Calculated properties

Task: estimate the AM05 result for SbSO in I4/mmm, #139 (uniaxial [110] strain of +2%) (remark: without LO-TO splitting).
Answer: highest-frequency Γ mode without LO–TO splitting 504 cm^-1

Task: estimate the DFT (PBEsol) result for rock-salt PbTe in Fm-3m.
Answer: volume per atom 33.4 Å^3/atom
Experimentally, it has a volume of 33.36 Å³/atom (120 K, diffraction).

Task: estimate the r2SCAN meta-GGA result for Mg2Y3Sc in P4/mmm, #123 (uniaxial [100] strain of +1.5%).
Answer: lowest optical phonon frequency at Γ (imaginary shown as negative) 78.17 cm^-1

Q: What does r2SCAN+rVV10 give for InGa4Sb5 in Imm2, #44 (remark: doubtful: it includes the strain energy of another functional's geometry)?
A: The ΔH_f is -0.20 eV/atom.

Task: estimate the rVV10 result for WMo2Se2Te4 in P-6m2.
Answer: ΔH_f -0.23 eV/atom

Task: estimate the Stillinger-Weber (force field) result for Cd4Zn3S5Te2 in R3m, #160 (P = 1.5 GPa).
Answer: volume per atom 24.3 Å^3/atom

Q: What does MS2 give for Sn7C in Pmm2, #25 (uniaxial [001] strain of +0.75%)?
A: The density of states N(E) averaged over approximately E_F ± 0.2 eV is 0.186 states/eV per atom.

Q: What does r2SCAN+SOC give for Mn3Al2Sn in P-3m1, #164?
A: The net magnetic moment μ is 1.62 μB per atom.

Q: What does BEEF-vdW give for MgMoO4 in P21/c?
A: The ΔH_f is -2.39 eV/atom.
In the lab, MgMoO4 (C2/m) shows a formation enthalpy of -1400 kJ/mol (298 K, Kubaschewski's thermochemical tables).

Q: What does HSE06 hybrid DFT give for Zr2Al in I4/mcm, #140 (uniaxial [100] strain of +4.5%)?
A: The volume per atom is 21.4 Å^3/atom.

Task: estimate the DFT (PBEsol) result for BeCu2GeSe3S in Cm.
Answer: bulk modulus 77 GPa

Q: What does GW (G0W0 from PBE) give for AlP in P42/mnm (+1.5% biaxial strain in the (100) plane)?
A: The calculated E_gap is 2.40 eV.
Experiment gives unstrained AlP (F-43m) a band gap of 2.45 eV (300 K, indirect).

Q: What does AM05 give for MgZnSn in P6_3mc, #186?
A: The density of states N(E) averaged over approximately E_F ± 0.2 eV is 0.270 states/eV per atom.

Task: estimate the r2SCAN meta-GGA result for LaAuGa3 in I4mm, #107.
Answer: ρ_calc 8.814 g cm⁻³, average nearest-neighbor distance 2.685 Å, lattice parameter a 4.384 Å, unit cell dimension c 10.69 Å and ⟨d⟩ from the Au site to its 5 NNs 2.555 Å

Q: What does PET-OMAD-S (machine-learned potential) give for V5Si in Cmmm, #65 (P = 4.5 GPa)?
A: The lowest optical phonon frequency at Γ (imaginary shown as negative) is 165.3 cm^-1.

Q: What does optB86b-vdW give for NbW3 in Immm, #71 (P = 6 GPa)?
A: The volume per atom is 16.0 Å^3/atom.